Calculated properties

CrIr2Ni [I-4m2] by PBEsol+DMFT → computed band gap 0.0 eV
RbYIn2Br6 [R3], on the lattice of RbYIn2Cl6 by DFT-PBEsol → computed band gap 2.4 eV
monoclinic rubidium hydroselenide [#11] by hybrid DFT (HSE06) → computed band gap 3.6 eV
h-boron nitride [#194] by HSE06@PBE → computed band gap 4.8 eV; vs lab value: optical gap 5.96 eV (deep-UV photoluminescence)
orthorhombic Bi₄Sc₅Se [#71] by DFT (LDA) → computed band gap 0.0 eV
monoclinic AsInRb [#12] by hybrid DFT (HSE06) → computed band gap 0.9 eV
Nb3W2 [I4/mmm] by DFT-PBEsol → computed band gap 0.0 eV
Ag4AlGa [Pmc21] by rMS-RPBEl → computed band gap 0.0 eV